DFT results

crystal & symmetry & system & theory & remark & result & expt. \\
\hline
cubic BaPt4Ga & #216 & - & MS-PBEl & - & volume 18.9 Å3/atom & - \\
rhombohedral ZnHfO3 & #161 & uniaxial strain ∥ [1-100]: +1.5%, transverse dimensions constant & HISS & - & theoretical band gap E_g 6.23 eV & - \\
orthorhombic W2Ni & #65 & constrained to the W2Mo lattice & PBEsol & without LO-TO splitting & top zone-centre optical mode 190 cm-1 & - \\
ScZrSi2Bi2 & P4mm & - & LDA & - & softest optical mode frequency at q = 0 (negative if unstable) 77.65 cm-1 & - \\
monoclinic Ag2In2SSe3 & #5 & - & r2SCAN+rVV10 & - & theoretical band gap E_g 0.60 eV & - \\
monoclinic CsNaK2I4 & #10 & - & PBEsol & - & transverse acoustic velocity v_T in polycrystalline form 1.280 km s⁻¹; Debye temperature from elastic wave velocities 120.6 K & - \\
rhombohedral gallium monosulfide & #166 & - & PBEsol+D3(BJ) & - & volume 20.3 Å3/atom & GaS (P63/mmc): volume = 21.57 Å³/atom (diffraction) \\
monoclinic PdTeO3 & #11 & under biaxial strain of +0.5% in the (001) plane & r2SCAN+rVV10 & - & lattice constant a 3.903 angstrom; b-axis length 6.276 angstrom; c-axis length 6.364 angstrom; crystal density 6.156 g/cm³; nearest-neighbor distance averaged over all atoms 1.929 angstrom; shortest Te nearest-neighbour distance 1.889 angstrom & - \\